Calculations on tetragonal silver indium selenide [P42/m] (+0.5% uniaxial deformation along [100]) with hybrid DFT (HSE06) yield an electron effective mass m* of 0.42 mₑ. Calculations on cubic Pd3V [Pm-3m] (+1.5% uniaxial deformation along [001]) with MEAM (force field) yield a mean atomic volume of 15 Å3/atom. When unstrained Pd3V (I4/mmm) is measured, the volume is 14.34 Å³/atom (diffraction). With DFT (PBEsol), we obtain for tetragonal Ga3LaNi [I4mm] (+1.5% strain along the [001] axis, no transverse cell relaxation) a density of states within about 0.2 eV of the Fermi energy of 0.505 states/eV per atom, an elastic strain energy of 1.630 meV per atom and a uniaxial tensile stress (negative in compression) of 2.131 GPa. With DFT (r2SCAN), we obtain for orthorhombic AgAu2CuSn2 [Immm] (-1% uniaxial deformation along [100]) a density of states within about 0.2 eV of the Fermi energy of 0.317 states/eV per atom, an elastic strain energy of 0.438 meV per atom and a uniaxial tensile stress (negative in compression) of -0.567 GPa. With hybrid DFT (HSE06), we obtain for Tl2HgSnS4 [C2] a mean atomic volume of 28 Å3/atom. With DFT (r2SCAN), we obtain for cubic NiW [Pm-3m] (at the lattice parameters of NiMn) a magnetic moment per atom of 0.0 μB per atom. With HSE12s+SOC, we obtain for tetragonal PSc4Se3 [I4/mmm] (at the lattice parameters of Sc4AsSe3) a computed electronic band gap of 0.0 eV. With DFT (PBEsol), we obtain for tetragonal Co4EuP3 [P4/mmm] (under biaxial strain of +1% in the (001) plane) a relative change in the (001) interplanar spacing of -1.565 %. With DFT (PBEsol), we obtain for tetragonal FeNi12Pt3 [P4/mmm] a mean atomic volume of 11 Å3/atom. With MACE-MPA-0+D3(BJ) (machine-learned potential), we obtain for MgSc2SnO6 [P-3m1] a lowest zone-centre optic mode frequency (negative when imaginary) of 47.90 cm^-1. With r2SCAN+rVV10, we obtain for monoclinic PtS8Sn2Ta [P2/m] a formation energy from the elements of -0.7 eV per atom. With DFT (PBEsol), we obtain for cubic C4Cr3Nb [Pm-3m] (under biaxial strain of -3% in the (001) plane) a density of states within about 0.2 eV of the Fermi energy of 0.895 states/eV per atom, a spin polarisation of the electronic states near the Fermi level of 35.62 %, a maximum local spin moment of 0.787 Bohr magnetons, a magnetocrystalline anisotropy energy E_MCA (positive favors an easy axis) of 0.003 meV per atom, a MCA energy density (+ easy axis, − easy plane) of 0.053 MJ/m³ and an element-resolved orbital moment for the most magnetic element of -0.008 Bohr magnetons.